First-principles data

crystal & symmetry & system & theory & remark & result & experiment \\
\hline
weberite-type Gd$_3$TaO$_7$ & C222$_1$, no. 20 & F$_{O}$ (site 3 of 5), 1/28 substitution & DFT-PBEsol & - & unit-cell edge length a 7.491 Å; unit-cell parameter b 10.59 Å; lattice constant c 7.519 Å; average distance from the impurity site to the 4 nearest atoms 2.443 Å; per-atom volume change ΔV/V$_0$ 0.133 % & - \\
InAl2NAs2 & - & (11-20) film, about 8 Å thick (on the ordered crystal's own axes) & DFT-PBEsol & - & unit-cell edge length a 6.669 Å; unit-cell parameter b 9.367 Å; nearest-neighbor distance averaged over all atoms 2.176 Å; thickness between the outermost atoms 6.664 Å & - \\
Zr$_3$MnAl$_3$Si$_2$ & P$\bar{6}$2m, no. 189 & - & DFT-r2SCAN & - & unit-cell edge length a 6.584 Å; lattice constant c 3.986 Å; calculated density 5.167 g/cm3; nearest-neighbor distance averaged over all atoms 2.578 Å; shortest nearest-neighbor distance 2.519 Å & - \\
Sr5Mg & R32 & Zr substituting for Sr (next to 3 Mg and 9 Sr), 1 in 20 & DFT-r2SCAN & - & unit-cell edge length a 7.031 Å; lattice constant c 20.06 Å; average distance from the impurity site to the 12 nearest atoms 3.795 Å; per-atom volume change ΔV/V$_0$ -4.034 % & - \\
VPd$_2$ & C2/m, no. 12 & - & DFT-r2SCAN & - & unit-cell edge length a 4.651 Å; unit-cell parameter b 8.253 Å; lattice constant c 2.719 Å; calculated density 10.35 g/cm3; nearest-neighbor distance averaged over all atoms 2.680 Å; avg. distance from V to its 12 NNs 2.707 Å & - \\
Nb$_2$PtNi & I4/mmm, no. 139 & - & DFT-r2SCAN & - & unit-cell edge length a 3.883 Å; lattice constant c 8.049 Å & - \\
Cu2CdGeS2Te2 & C2 & Cl substituting for Te, 1 in 8 & DFT-r2SCAN & - & unit-cell edge length a 12.54 Å; unit-cell parameter b 5.825 Å; lattice constant c 5.775 Å; average distance from the impurity site to the 4 nearest atoms 2.687 Å; per-atom volume change ΔV/V$_0$ -0.436 % & - \\
Mn$_3$Au$_4$ & I4/mmm, no. 139 & - & DFT-PBEsol & not the ground state & unit-cell edge length a 3.308 Å; lattice constant c 20.05 Å; calculated density 14.42 g/cm3; nearest-neighbor distance averaged over all atoms 2.687 Å; shortest nearest-neighbor distance 2.660 Å & - \\
Cs$_2$ZrBr$_5$I & I4mm, no. 107 & - & DFT-r2SCAN & - & unit-cell edge length a 7.906 Å; lattice constant c 11.15 Å & - \\
Al$_6$C$_3$N$_2$ & R$\bar{3}$m, no. 166 & Co$_{Al}$ (next to 3 C), 1/18 substitution & DFT-r2SCAN & - & unit-cell edge length a 3.236 Å; lattice constant c 40.48 Å; average distance from the impurity site to the 3 nearest atoms 1.882 Å; per-atom volume change ΔV/V$_0$ -0.730 % & - \\
CoPd2Ni9 & P4/mmm & - & DFT-r2SCAN & - & unit-cell edge length a 3.592 Å; lattice constant c 10.58 Å & - \\
Cs$_2$PbCl$_2$At$_2$ & I4/mmm, no. 139 & - & DFT-r2SCAN & - & unit-cell edge length a 5.732 Å; lattice constant c 19.48 Å & - \\
Sc$_2$TiZnN & P2/m, no. 10 & Ga$_{Zn}$, 1/6 substitution & DFT-r2SCAN & - & unit-cell edge length a 4.135 Å; unit-cell parameter b 4.355 Å; lattice constant c 4.355 Å; average distance from the impurity site to the 12 nearest atoms 3.028 Å; per-atom volume change ΔV/V$_0$ -0.114 % & - \\
Pd$_4$Au$_3$Al & I4/mmm, no. 139 & - & DFT-r2SCAN & - & unit-cell edge length a 4.129 Å; lattice constant c 14.71 Å & - \\
W3MoS5Te3 & Pm & N substituting for S (site 4 of 5), 1 in 10 & r²SCAN+D3(BJ) & - & unit-cell edge length a 5.671 Å; unit-cell parameter b 3.279 Å; lattice constant c 13.29 Å; average distance from the impurity site to the 3 nearest atoms 1.975 Å; per-atom volume change ΔV/V$_0$ -0.298 % & - \\
Mg2RhNiSb2 & C2/c & Si substituting for Sb, 1 in 8 & DFT-r2SCAN & - & unit-cell edge length a 8.466 Å; unit-cell parameter b 12.42 Å; lattice constant c 5.946 Å; average distance from the impurity site to the 10 nearest atoms 2.726 Å; per-atom volume change ΔV/V$_0$ -1.858 % & - \\
boron phosphide & P6$_3$/mmc, no. 194 & - & r²SCAN+rVV10 & - & unit-cell edge length a 3.199 Å; lattice constant c 7.899 Å; calculated density 1.982 g/cm3; nearest-neighbor distance averaged over all atoms 1.847 Å; avg. distance from P to its 3 NNs 1.847 Å & BP (F-43m): density = 2.9 g/cm³ \\
WNiAl$_2$ & Fm$\bar{3}$m, no. 225 & - & DFT-PBEsol & - & unit-cell edge length a 6.006 Å & - \\
Fe$_3$Ir & Pmmn, no. 59 & - & DFT-PBEsol & doubtful & unit-cell edge length a 3.993 Å; unit-cell parameter b 5.030 Å; lattice constant c 4.387 Å; calculated density 13.56 g/cm3; nearest-neighbor distance averaged over all atoms 2.457 Å; shortest nearest-neighbor distance 2.439 Å & - \\
ScBr3 & - & Te substituting for Br in a sheet, 1 in 24 & DFT-r2SCAN & - & unit-cell edge length a 6.751 Å; thickness between the outermost atoms 3.421 Å; average distance from the impurity site to the 2 nearest atoms 2.911 Å; relative change in area per atom 0.321 % & - \\
baddeleyite (zirconia) & - & Ag$_{Zr}$, 1/8 substitution & DFT-PBEsol & - & unit-cell edge length a 5.163 Å; unit-cell parameter b 5.188 Å; lattice constant c 5.336 Å; average distance from the impurity site to the 7 nearest atoms 2.212 Å; per-atom volume change ΔV/V$_0$ 0.974 % & - \\
niobium diselenide & P$\bar{6}$m2, no. 187 & Ti$_{Nb}$ (site 3 of 3), 1/12 substitution & rVV10 & - & unit-cell edge length a 3.515 Å; lattice constant c 25.49 Å; average distance from the impurity site to the 6 nearest atoms 2.617 Å; per-atom volume change ΔV/V$_0$ 0.198 % & - \\
rock-salt cadmium sulfide & Fm$\bar{3}$m, no. 225 & - & r²SCAN+rVV10 & - & unit-cell edge length a 5.437 Å; calculated density 5.970 g/cm3; nearest-neighbor distance averaged over all atoms 2.719 Å; avg. distance from Cd to its 6 NNs 2.719 Å & a = 5.464 Å (powder); CdS (wurtzite, zincblende): density = 4.82 g/cm³ (300 K) \\
vanadium oxydifluoride & Pnn2, no. 34 & Mn$_{V}$, 1/8 substitution & DFT-r2SCAN & - & unit-cell edge length a 5.278 Å; unit-cell parameter b 7.368 Å; lattice constant c 5.055 Å; mean separation between the doped site and its nearest neighbour (NN) 1.867 Å; per-atom volume change ΔV/V$_0$ -4.600 % & - \\
ordered W$_{0.5}$Mo$_{0.5}$AlN$_2$ & P3m1, no. 156 & - & DFT-r2SCAN & - & unit-cell edge length a 3.025 Å; lattice constant c 11.23 Å & - \\
Pt$_5$Cu$_2$Ga & Pbam, no. 55 & - & DFT-r2SCAN & - & unit-cell edge length a 5.393 Å; unit-cell parameter b 10.72 Å; lattice constant c 3.937 Å; calculated density 17.11 g/cm3; nearest-neighbor distance averaged over all atoms 2.616 Å; shortest nearest-neighbor distance 2.582 Å & - \\
wurtzite indium phosphide & P6$_3$mc, no. 186 & - & DFT-HSE06 & - & unit-cell edge length a 4.167 Å; lattice constant c 6.831 Å & InP (P63mc): a = 4.142, c = 6.801 Å (nanostructure, X-ray diffraction) \\
zirconium silicate & I4$_1$/amd, no. 141 & Ga$_{Zr}$, 1/6 substitution & DFT-r2SCAN & - & unit-cell edge length a 6.568 Å; lattice constant c 6.018 Å; average distance from the impurity site to the 8 nearest atoms 2.200 Å; per-atom volume change ΔV/V$_0$ -1.308 % & - \\
GeAs$_2$Te$_4$ & R$\bar{3}$m, no. 166 & Bi$_{As}$, dopant: Bi, 25% & r²SCAN+rVV10 & - & unit-cell edge length a 4.146 Å; lattice constant c 40.65 Å; average distance from the impurity site to the 6 nearest atoms 3.126 Å; per-atom volume change ΔV/V$_0$ 3.915 % & - \\
La2CuZn4Ga3 & C222 & Ag substituting for Zn (site 3 of 3), 1 in 12 & DFT-r2SCAN & - & unit-cell edge length a 6.110 Å; unit-cell parameter b 6.100 Å; lattice constant c 10.36 Å; average distance from the impurity site to the 5 nearest atoms 2.650 Å; per-atom volume change ΔV/V$_0$ 0.693 % & - \\
Mg$_3$Nb$_6$O$_{11}$ & P$\bar{3}$m1, no. 164 & Cu$_{Mg}$ (4-fold site), 1/6 substitution & DFT-r2SCAN & - & unit-cell edge length a 6.049 Å; lattice constant c 7.468 Å; average distance from the impurity site to the 4 nearest atoms 2.042 Å; per-atom volume change ΔV/V$_0$ 0.028 % & - \\
KIO$_2$F$_2$ & Pca2$_1$ & iridium atom occupying an iodine lattice site, site fraction 1/4 & DFT-r2SCAN & - & unit-cell edge length a 7.797 Å; average distance from the impurity site to the 4 nearest atoms 1.901 Å & - \\